Computed values

| Compound | Space group | Case | Functional | Remark | Result | observed |
|---|---|---|---|---|---|---|
| tetragonal SiTa | I-4m2 | - | r²SCAN | - | density of states N(E) averaged over approximately EF ± 0.2 eV 0.459 states/eV per atom; avg. Fermi velocity vF 7.131 10⁵ m/s | - |
| tetragonal bismuth ferrite | - | +1% isotropic strain within the (001) plane | rev-vdW-DF2 | - | cell volume per atom 13.2 Å3/atom | unstrained BiFeO3 (R3c): volume 12.40 Å³/atom (10 K, diffraction) |
| orthorhombic BAl2PAs2 | Imm2 | - | PET-OMAD-S (machine-learned potential) | - | ΔEf -0.21 eV/atom | - |
| hexagonal AlBN2 | P-6m2 | - | HSE06@PBE | - | theoretical bandgap 4.45 eV | - |
| orthorhombic ZnBe3O4 | Amm2 | applied [001]–[010] shear of +2.4% | HSE06 | - | theoretical bandgap 5.53 eV | - |
| rock-salt InN | Fm-3m | - | RPBE | - | cell volume per atom 13.4 Å3/atom | InN (P63mc): volume 15.39 Å³/atom (diffraction) |
| cubic Al2BiLaO6 | Fm-3m | - | HSE06@PBE | - | theoretical Eg (direct) 3.812 eV | - |
| tantalum disulfide (TaS2) | - | two-dimensional crystal, under an in-plane biaxial strain of +2% | WC | - | density of states N(E) averaged over approximately EF ± 0.2 eV 0.540 states/eV per atom; energy relative to the unstrained structure 9.191 meV/atom; average in-plane stress (tensile positive) 2.263 N/m | - |
| Bi2S3 | - | sheet, +3% uniaxial strain along a shortest lattice vector | PBE+D3 | doubtful | direction-averaged hole mass mh (harmonic mean) 0.866 m_e | - |
| Y8MnGa3 | P63mc | - | PBE | - | net magnetic moment μ 0.10 μ_B/atom | - |
| t-tellurium | - | - | r2SCAN+D3(BJ) | - | wavenumber of the lowest-lying optical phonon at the Brillouin zone centre (negative if imaginary) 88.81 cm⁻¹ | - |
| cubic SnFe3 | Pm-3m | with the lattice vectors of Fe3Ga | PBEsol | - | K0 296 GPa | - |